DFT results

1. Au3Ag2In in P-6m2: DFT (PBEsol) bulk resistivity at room temperature 6.2 μΩ·cm
2. Cd4S3Te in Cm: DFT (PBEsol) ΔEf -0.54 eV/atom
3. AgPtLa2 in P4/mmm, lattice parameters set to Y2PtAg values: HSE06 hybrid DFT calculated bandgap 0.00 eV
4. SnGaSb in P-3m1, uniaxial strain ε = +3% along [1-100]: MACE-MPA-0 (machine-learned potential) volume per atom 32.5 Å³/atom
5. AlCuPt2Co2 in P4mm: EAM (force field) (remark: doubtful: it relaxed to a cell whose proportions differ from the given one's by over 8%) volume per atom 13.2 Å³/atom
6. Ra2AsI in R-3m: r2SCAN+D3(BJ) me* 0.45 m0
7. MgSiPAs in I212121: r2SCAN meta-GGA ΔEf -0.47 eV/atom
8. AuCsO in Cmcm: DFT (PBEsol) (remark: doubtful) directionally averaged hole effective mass (harmonic mean) 1.849 m0
9. Ir4P4Te3S in R3, +3% biaxial strain in the (0001) plane: DFT (PBEsol) calculated smallest valence-to-conduction band gap at the same k-point 1.193 eV
10. NaInP2Se3S3 in P1, on the lattice of NaAlP2Se3S3: r2SCAN+D3(BJ) frequency of the lowest Γ-point optical mode (negative values denote imaginary frequencies) 44.10 cm-1
11. RbNa2SbO4 in I-42m: r2SCAN meta-GGA (remark: doubtful) directionally averaged hole effective mass (harmonic mean) 3.483 m0
12. AlAg5 in P4/mmm, external pressure of 1.5 GPa: r2SCAN meta-GGA volume per atom 16.7 Å³/atom
13. VCaO3 in R-3c: DFT (PBEsol) volume per atom 10.5 Å³/atom
14. PbAg2SiSTe3 in Cm: MACE-MPA-0 (machine-learned potential) ΔEf -0.21 eV/atom
15. GaSbTa2O8 in P2: TASK (remark: doubtful) me* 2.51 m0
16. NiRhAl4 in I422: PET-OMat-S (machine-learned potential) B0 91 GPa
17. Sc2Ga3N5 in Imm2, on the lattice of Sc2Al3N5: r2SCAN meta-GGA calculated smallest valence-to-conduction band gap at the same k-point 3.011 eV
18. SnSi6C in P-42m, -2.4% isotropic strain within the (001) plane: MS2 volume per atom 18.0 Å³/atom
19. MoRu in P4/nmm: AM05 electronic DOS in a window of about ±0.2 eV centered on the Fermi energy 1.100 states/eV per atom, average band velocity magnitude at EF 3.371 10⁵ m/s
20. Al2Te2ClBr in Cm: r2SCAN+D3(BJ) frequency of the lowest Γ-point optical mode (negative values denote imaginary frequencies) 38.88 cm-1
21. MoTa2B4 in Immm: DFT (PBEsol) frequency of the lowest Γ-point optical mode (negative values denote imaginary frequencies) 154.2 cm-1
22. hexagonal chromium heminitride: HSE06 hybrid DFT volume per atom 9.2 Å³/atom [lab value: volume 9.97 Å³/atom (diffraction)]
23. platinum digermanide (PtGe2) in Fm-3m: HSE12s elastic stiffness c44 16.08 GPa, VRH Poisson's ratio 0.437, vL (polycrystal) 3.860 km s⁻¹, speed of sound (shear waves, polycrystal) 1.289 km s⁻¹, Debye temperature from elastic constants 166.8 K
24. Zn2SnMgO4 in Pmm2: PET-OMAD-S+D3(BJ) (machine-learned potential) (remark: without LO-TO splitting) highest phonon wavenumber at q = 0 (without LO–TO splitting) 540 cm-1